compound; symmetry; system; functional; remark; mean atomic volume [A^3/atom]; observed
CuPt-ordered In0.5Ga0.5As; R3m; (0001) plane strained biaxially by +3%; DFT (PBEsol); -; 27; -
Ti5Se4; I4/m; (001) plane strained biaxially by +1.5%; PET-MAD-S 1.6 (machine-learned potential); -; 19; -
wurtzite gallium phosphide; -; -; DFT (r2SCAN); -; 20; GaP (F-43m): volume 20.24 Å³/atom (diffraction)
Na2RuO3; C2/m; -; DFT (LDA); doubtful; 11; Na2RuO3 (C2/c): volume 11.30 Å³/atom (diffraction)
MnZn3; P6_3/mmc; -; DFT (PBEsol); -; 13; MnZn3 (Pm-3m): volume 14.38 Å³/atom (diffraction)
chalcopyrite MgSiN2; I-42d; +2.25% biaxial strain in the (001) plane; DFT (PBE); -; 11; -
Ca4ZnO5; I4/mmm; -0.8% uniaxial strain along [001]; DFT (PBE); -; 13; -
Ba2Cu2PSb; P-6m2; +3% biaxial strain in the (0001) plane; PET-OMAD-S (machine-learned potential); -; 26; -
AuPbO2; P6_3/mmc; under uniaxial strain of +0.8% in the [0001] direction; PET-MAD-S 1.6 (machine-learned potential); -; 18; -
Al2Cu; P-3m1; -; PET-MAD-S 1.6 (machine-learned potential); -; 14; Al2Cu (I4/mcm): volume 14.96 Å³/atom (diffraction)
CuPt-ordered InP0.5As0.5; -; (10-10) plane strained biaxially by +1.5%; DFT (r2SCAN); -; 28; -
GeSi2; Cm; -; DFT (PBEsol); -; 21; -
ordered AlAs0.5Sb0.5; P-4m2; under uniaxial strain of -1% in the [110] direction; PBE+D3(BJ); -; 26; -
Hf2NbN3; P-3m1; -; AM05; -; 11; -
GeBi2Se2Te2; R3m; -; PET-MAD-S 1.6 (machine-learned potential); -; 29; -
Li4Fe3NiO8; R-3m; -; PET-OMat-S (machine-learned potential); -; 9; -
SnGeSi2O8; Pmmm; under uniaxial strain of +1% in the [010] direction; AM05; -; 9; -
chalcopyrite copper gallium telluride; -; (001) plane strained biaxially by -1.6%; r²SCAN+D3(BJ)-ATM; -; 27; -
vacancy-ordered double perovskite potassium hexabromoplatinate(IV); Fm-3m; -; SevenNet-l3i5 (machine-learned potential); -; 33; volume 30.80 Å³/atom (diffraction)
K2WCl6; Fm-3m; -; DFT (r2SCAN); -; 26; -
K2RuMoO6; P4/mmm; -; DFT (r2SCAN); -; 12; -
ScTaH2; Pmmm; (001) plane strained biaxially by +1.5%; PET-OMat-S (machine-learned potential); -; 12; -
In2GaAlN4; I-4; +1.5% biaxial strain in the (001) plane; DFT (PBEsol); -; 13; -
La2ScAlO6; P-6m2; -; DFT (r2SCAN); -; 14; -